compound, symmetry, theory, mean atomic volume [Å3/atom], measured
Ca2CoTaO6, P21/m, DFT-PBEsol, 11.0, -
PbAl2S4, Cccm, r2SCAN+rVV10, 22.9, -
Sn2Sb2Te5, P-3m1, r2SCAN+rVV10, 32.3, -
CuNi4Se8, F-43m, DFT-r2SCAN, 19.2, -
Ti2NbAl5, P4/mmm, DFT-r2SCAN, 15.9, -
L21 Ni2MnSi, -, DFT-r2SCAN, 11.3, -
Cu2NiO3, Pmmn, r2SCAN+U, 9.8, -
Bi2(SO4)3, C2/c, DFT-r2SCAN, 14.3, -
LaCO, C2/m, DFT-HSE06, 17.2, -
PbSe2, P63mc, HSE06+D3, 24.9, -
Nb2Pd3Se8, Pbam, r2SCAN+rVV10, 22.3, -
Ag2ZnSiO4, Pc, DFT-r2SCAN, 13.0, volume 12.98 Å³/atom (diffraction)